Simulation summary

compound & space group & theory & result & measured \\
\hline
InAlO$_3$ & R3c & MACE-MPA-0 (machine-learned potential) & G$_{VRH}$ 91.27 GPa; Young's modulus (Voigt–Reuss–Hill average) 231.7 GPa; second-order elastic constant C$_{11}$ 344.4 GPa; second-order elastic constant C$_{12}$ 148.3 GPa; second-order elastic constant C$_{13}$ 84.74 GPa; second-order elastic constant C$_{33}$ 231.5 GPa & - \\
In4GaP3Sb2 & Cm & PET-OMat-S+D3(BJ) (machine-learned potential) & G$_{VRH}$ 26.29 GPa; Young's modulus (Voigt–Reuss–Hill average) 67.77 GPa & - \\
V$_2$AgLiO$_4$ & P2/m & PET-OMat-S (machine-learned potential) & G$_{VRH}$ 24.65 GPa; Young's modulus (Voigt–Reuss–Hill average) 69.25 GPa; VRH Poisson's ratio 0.405; speed of sound (longitudinal, polycrystalline) 5.738 km s⁻¹; speed of sound (shear waves, polycrystal) 2.297 km s⁻¹; elastic-constant Debye temperature T$_D$ 334.0 K & - \\
ordered Sc$_{0.5}$In$_{0.5}$N & P3m1 & DFT-PBEsol & G$_{VRH}$ 47.04 GPa; Young's modulus (Voigt–Reuss–Hill average) 126.8 GPa; second-order elastic constant C$_{11}$ 224.9 GPa; second-order elastic constant C$_{12}$ 124.3 GPa; second-order elastic constant C$_{13}$ 106.7 GPa & - \\
ZnHgMgO$_3$ & P3m1 & MACE-MPA-0 (machine-learned potential) & G$_{VRH}$ 28.77 GPa; Young's modulus (Voigt–Reuss–Hill average) 78.43 GPa; second-order elastic constant C$_{11}$ 140.6 GPa; second-order elastic constant C$_{12}$ 67.54 GPa; second-order elastic constant C$_{13}$ 64.16 GPa; second-order elastic constant C$_{33}$ 192.5 GPa & - \\
GeSiP$_2$O & Cc & SevenNet-l3i5 (machine-learned potential) & G$_{VRH}$ 21.60 GPa; Young's modulus (Voigt–Reuss–Hill average) 50.74 GPa; VRH Poisson's ratio 0.175; speed of sound (longitudinal, polycrystalline) 4.106 km s⁻¹; speed of sound (shear waves, polycrystal) 2.578 km s⁻¹; elastic-constant Debye temperature T$_D$ 320.9 K & - \\
cubic potassium trifluoromanganate & - & DFT-PBEsol & G$_{VRH}$ 28.50 GPa; Young's modulus (Voigt–Reuss–Hill average) 75.28 GPa; maximum site-projected spin moment 4.070 μB; VRH Poisson's ratio 0.321; speed of sound (longitudinal, polycrystalline) 5.570 km s⁻¹; speed of sound (shear waves, polycrystal) 2.860 km s⁻¹ & shear modulus = 32.5 GPa (VRH average of elastic constants of Aleksandrov et al.), ordered moment = 5.1 μB (perovskite, for Mn, neutron diffraction), Poisson's ratio = 0.294 (cubic perovskite, 298 K, Hill average of single-crystal elastic constants, ultrasonic pulse), longitudinal speed of sound = 5.62 km/s (perovskite structure, polycrystal), transverse speed of sound = 3.014 km/s (perovskite, single crystal, 298 K, Hill average of single-crystal constants, ultrasonic pulse) \\
HgCd$_3$STe$_3$ & Pmm2 & Stillinger-Weber (force field) & G$_{VRH}$ 20.58 GPa; Young's modulus (Voigt–Reuss–Hill average) 53.96 GPa & - \\